Calculated properties

Nb in Fd-3m, cubic by LDA -> average volume per atom 18 Å3/atom [experimental value: Nb (Im-3m): volume = 18.07 Å³/atom (diffraction)]
InB4Sb5 in Imm2, orthorhombic by SevenNet-0 (machine-learned potential) -> lowest zone-center optical phonon frequency (negative if imaginary) 42.73 1/cm